Simulation summary

[PBEsol+DMFT at 600 K with a fixed double counting] Mg₃Ni₃Rh₈Ga₂ (Pm3̄m, #221), double counting: fixed, kelvin: 600: magnetic-ion character at the poorer band edge in DMFT, set to 0 if gapless or if a wide band determines the gap = 0.00 %
[r²SCAN] BaTeO₂(SO₄) (P2₁2₁2₁, #19): cell volume per atom = 18 Å3/atom
[r²SCAN+rVV10] Cs₁₀Sn₄Te₃ (I4̄2m, #121): ρ = 4.44 g/cm^3, decomposition energy ΔE_d (compound minus competing phases) = 62 meV/atom, cohesion energy = 2.53 eV per atom
[r²SCAN] Hf₂SiO₆ (C2/c, #15): ρ = 8.55 g/cm^3, decomposition energy ΔE_d (compound minus competing phases) = 83 meV/atom, cohesion energy = 7.31 eV per atom
[r²SCAN+rVV10] AcPtPO (P4/nmm, #129), no spin: ρ = 10.18 g/cm^3, cohesion energy = 6.18 eV per atom, electronic density of states at the Fermi level N(E_F) = 0.313 per eV per atom
[r²SCAN+rVV10] LaZnSiSb (Cmm2): ρ = 6.20 g/cm^3, decomposition energy ΔE_d (compound minus competing phases) = 93 meV/atom, cohesion energy = 4.06 eV per atom, electronic density of states at the Fermi level N(E_F) = 0.24 per eV per atom
[PBEsol] α-quartz SiO₂ (P3₂21, #154), (011̄1) face: ionisation energy = 8.0 eV; vs experiment: SiO2 (amorphous): ionisation energy = 9.4 eV
[r²SCAN] W₂Be₂C₃ (P6₃/mmc, #194): shear modulus = 279.3 GPa, Young's modulus E = 650 GPa
[r²SCAN+U] HfV₂O₅ (Cmcm, #63): ρ = 6.09 g/cm^3, decomposition energy ΔE_d (compound minus competing phases) = 41 meV/atom
[r²SCAN] α-Ga2O3 (R-3c): B_0 = 235 GPa; vs experiment: bulk modulus = 220 GPa (powder, synchrotron X-ray diffraction in a diamond-anvil cell)
[r²SCAN+rVV10] ordered ZnTe₀.₅Se₀.₅ (R3m, #160): ρ = 5.55 g/cm^3, decomposition energy ΔE_d (compound minus competing phases) = 31 meV/atom, cohesion energy = 2.79 eV per atom
[r²SCAN+rVV10] Au₂RuSe₃ (C2/m, #12): ρ = 9.03 g/cm^3, decomposition energy ΔE_d (compound minus competing phases) = 245 meV/atom, cohesion energy = 3.80 eV per atom, electronic density of states at the Fermi level N(E_F) = 0.42 per eV per atom